Calculated properties

Compound & Symmetry & Method & Theoretical band gap [eV] & measured \\
\hline
SeSi & #36 & hybrid DFT (HSE06) & 1.02 & - \\
InAl4Sb5 & Imm2 & DD-r2SCANH with spin-orbit coupling & 1.51 & - \\
CdCuO$_{4}$V & #63 & an optimally tuned hybrid with spin-orbit coupling & 2.76 & - \\
Bi$_{4}$S$_{3}$Te$_{3}$ & #160 & hybrid DFT (HSE06) & 0.62 & Bi2Te1.5S1.5 (alloy, R-3m): band gap = 0.2 eV (ARPES at 10-80 K) \\
Cu2CdSiSe3S & Pmn21 & hybrid DFT (HSE06) & 1.82 & - \\
Ga4SnSb2Te & I-42m & HSE06 with spin-orbit coupling & 0.57 & - \\
D024 HfPd$_{3}$ & - & DFT (r2SCAN) & 0.00 & - \\
Al$_{2}$C$_{3}$N$_{6}$ & #167 & hybrid DFT (HSE06) & 4.18 & - \\
SrZr(BO3)2 & R-3 & hybrid DFT (HSE06) & 6.49 & - \\
Bi$_{2}$In$_{4}$O$_{9}$ & #55 & hybrid DFT (HSE06) & 3.63 & - \\
AgAl$_{16}$Pb$_{7}$Te$_{32}$ & #97 & HSEsol & 0.00 & - \\
F$_{6}$HfMg & #225 & DFT (r2SCAN) & 8.37 & - \\
Sc3Ga5O12 & Ia-3d & G0W0 with spin-orbit coupling & 6.28 & - \\
Ba$_{12}$O$_{48}$Sr$_{4}$Ti$_{15}$Zr & #160 & r2SCANh & 3.62 & - \\
RuTe$_{2}$Th$_{3}$ & #12 & hybrid DFT (HSE06) & 0.00 & - \\
Be2SnGeP4 & I-4 & hybrid DFT (HSE06) & 1.60 & - \\
AsOsSe & #14 & hybrid DFT (HSE06) & 1.90 & - \\
As$_{2}$O$_{6}$SnTl$_{2}$ & #164 & hybrid DFT (HSE06) & 3.39 & - \\
MnO$_{28}$P$_{8}$Zr$_{3}$ & #1 & hybrid DFT (HSE06) & 3.38 & - \\
MgTe$_{5}$Zn$_{4}$ & #156 & hybrid DFT (HSE06) & 2.23 & - \\
Fe$_{2}$Ge$_{7}$U$_{3}$ & #65 & DFT (r2SCAN) & 0.00 & - \\
BeN$_{2}$Zr$_{4}$ & #63 & DFT (r2SCAN) & 0.00 & - \\
AgNe$_{63}$ & #225 & hybrid DFT (HSE06) & 1.59 & - \\
Cu3AsTe4 & I-42m & DFT (PBEsol) & 0.00 & - \\